Tl6SeI4 (P4/mnc): theory against experiment

Band gap
- expt.: 1.86 eV (tetragonal, direct)
- calculated, r2SCAN, corrected for spin-orbit coupling: 1.65 eV
- calculated, r2SCAN0: 2.98 eV
- calculated, HSEsol: 1.83 eV
- calculated, r2SCANh, on the r2SCAN+rVV10 structure: 2.13 eV
- calculated, DFT (PBE): 1.73 eV
- calculated, HSE06, on the r2SCAN+rVV10 structure: 1.91 eV
- calculated, HSE06 hybrid DFT: 2.26 eV
- calculated, r2SCAN meta-GGA: 1.90 eV
- calculated, r2SCAN with spin-orbit coupling, on the r2SCAN+rVV10 structure: 1.48 eV
- calculated, evGW0, on the r2SCAN+rVV10 structure: 2.57 eV
- calculated, DD-RSH-CAM with spin-orbit coupling, on the r2SCAN+rVV10 structure: 1.89 eV
- calculated, DFT-LDA: 1.01 eV
- calculated, r2SCAN+rVV10: 1.67 eV
- calculated, PBE0: 2.86 eV

Lattice constant c
- expt.: 9.68 Å
- expt.: 9.675 Å (diffraction)
- calculated, vdW-DF-cx: 9.631 Å
- calculated, vdW-DF2: 10.2 Å
- calculated, DFT (PBEsol): 9.617 Å
- calculated, DFT (PBE): 9.982 Å
- calculated, PBE+D3: 9.712 Å
- calculated, vdW-DF3-opt2: 9.697 Å
- calculated, revPBE+D3: 9.722 Å
- calculated, r2SCAN meta-GGA: 9.845 Å
- calculated, DFT-LDA: 9.432 Å
- calculated, HSE06+D3: 9.588 Å
- calculated, r2SCAN+D3: 9.747 Å
- calculated, PBE0: 10.01 Å
- calculated, HSEsol: 9.684 Å
- calculated, HSE06 hybrid DFT: 9.988 Å

Volume
- expt.: 37.04 Å³/atom (diffraction)
- calculated, SCAN: 38.27 Å³/atom
- calculated, r2SCAN meta-GGA: 39.04 Å³/atom
- calculated, rVV10: 38.12 Å³/atom
- calculated, LAK: 42.39 Å³/atom
- calculated, HSE06 hybrid DFT: 40.85 Å³/atom
- calculated, r2SCAN+rVV10: 36.71 Å³/atom
- calculated, PBE0: 40.62 Å³/atom
- calculated, DFT (PBE): 41.51 Å³/atom
- calculated, rev-vdW-DF2: 37.48 Å³/atom
- calculated, DFT-LDA: 33.39 Å³/atom
- calculated, r2SCAN0: 39.26 Å³/atom
- calculated, r2SCANh: 39.25 Å³/atom
- calculated, DFT (PBEsol): 35.78 Å³/atom
- calculated, PBE+D3: 37.08 Å³/atom